Ac2MnNiO6 (C2/m), point defect Ni_Mn×, supercell size: 40 atoms; hybrid DFT (HSE06); theoretical largest eigenvalue gap in the neighborhood of the Fermi level: 1.156 eV; theoretical gap between the highest occupied and lowest unoccupied levels: 1.156 eV; total magnetization of the cell: 17 Bohr magnetons; maximum local spin moment: 3.106 Bohr magnetons
S3SeSnZr (Imm2), point defect Pb_Sn, 1 in every 4 substituted; hybrid DFT (HSE06); theoretical largest eigenvalue gap in the neighborhood of the Fermi level: 0.504 eV; theoretical gap between the highest occupied and lowest unoccupied levels: 0.504 eV
AgCNS (C2/c), Bi substituting for S, 1 in 8; hybrid DFT (HSE06); theoretical largest eigenvalue gap in the neighborhood of the Fermi level: 1.528 eV; theoretical gap between the highest occupied and lowest unoccupied levels: 1.078 eV; total magnetization of the cell: 1 Bohr magnetons; maximum local spin moment: 0.151 Bohr magnetons; vs lab value: AgCNS (C2/c): band gap 3.4 eV (powder, nanostructure, diffuse reflectance)
Al7AsP6 (Imm2), point defect V_P× (site 1 of 3), supercell size: 28 atoms; hybrid DFT (HSE06) (remark: doubtful); theoretical largest eigenvalue gap in the neighborhood of the Fermi level: 0.694 eV; total magnetization of the cell: 0.000 Bohr magnetons; maximum local spin moment: 0.000 Bohr magnetons
I2SSb2Se (Pm), point defect Br_S, 1 in every 4 substituted; HSE06+D3(BJ); theoretical largest eigenvalue gap in the neighborhood of the Fermi level: 1.324 eV; theoretical gap between the highest occupied and lowest unoccupied levels: 0.000 eV
Ba3NiO4 (R-3c); RS-DDH; theoretical largest eigenvalue gap in the neighborhood of the Fermi level: 3.675 eV; theoretical gap between the highest occupied and lowest unoccupied levels: 3.675 eV; maximum local spin moment: 1.485 Bohr magnetons
VTiTaO6 (P42nm), neutral O interstitial, 36-atom cell; r2SCAN+D3(BJ); theoretical largest eigenvalue gap in the neighborhood of the Fermi level: 1.312 eV; theoretical gap between the highest occupied and lowest unoccupied levels: 0.000 eV
O7SrV3 (Pmmn), point defect Cl_O (2-fold site), 1 in every 28 substituted; hybrid DFT (HSE06); theoretical largest eigenvalue gap in the neighborhood of the Fermi level: 3.184 eV; theoretical gap between the highest occupied and lowest unoccupied levels: 3.184 eV; total magnetization of the cell: 13 Bohr magnetons; maximum local spin moment: 1.587 Bohr magnetons
CdS3SeZn3 (Amm2), point defect V_S× (next to 1 Cd and 3 Zn), supercell size: 32 atoms; RS-DDH; theoretical largest eigenvalue gap in the neighborhood of the Fermi level: 2.662 eV; theoretical gap between the highest occupied and lowest unoccupied levels: 2.662 eV
HgIn2Se2Te2 (C2), point defect Pb_In (site 1 of 2), 1 in every 10 substituted; DFT (LDA) (remark: doubtful); theoretical largest eigenvalue gap in the neighborhood of the Fermi level: 0.326 eV; theoretical gap between the highest occupied and lowest unoccupied levels: 0.000 eV
HgZn5S3Se3 (Pm), neutral Hg-on-S antisite (next to 4 Zn), 24-atom cell; hybrid DFT (HSE06); theoretical largest eigenvalue gap in the neighborhood of the Fermi level: 1.403 eV
Ag2SrTe2 (P-3m1); hybrid DFT (HSE06); theoretical largest eigenvalue gap in the neighborhood of the Fermi level: 1.879 eV; theoretical gap between the highest occupied and lowest unoccupied levels: 1.879 eV
AgFr5Sb2 (R-3m), point defect As_Sb, 1 in every 8 substituted; DFT (PBEsol); theoretical largest eigenvalue gap in the neighborhood of the Fermi level: 0.208 eV; theoretical gap between the highest occupied and lowest unoccupied levels: 0.208 eV
Hf2S3Se5Zr2 (P1), point defect P_Se (site 4 of 5), 1 in every 10 substituted; r2SCAN+D3(BJ)-ATM; theoretical largest eigenvalue gap in the neighborhood of the Fermi level: 0.223 eV; theoretical gap between the highest occupied and lowest unoccupied levels: 0.000 eV
Br5Na3Tl2 (C2/m), point defect V_Br× (6-fold site), supercell size: 30 atoms; BEEF-vdW; theoretical largest eigenvalue gap in the neighborhood of the Fermi level: 2.410 eV; theoretical gap between the highest occupied and lowest unoccupied levels: 0.133 eV
GeIrMnTi (F-43m), point defect V_Ti×, supercell size: 32 atoms; hybrid DFT (HSE06); theoretical largest eigenvalue gap in the neighborhood of the Fermi level: 0.658 eV; theoretical gap between the highest occupied and lowest unoccupied levels: 0.658 eV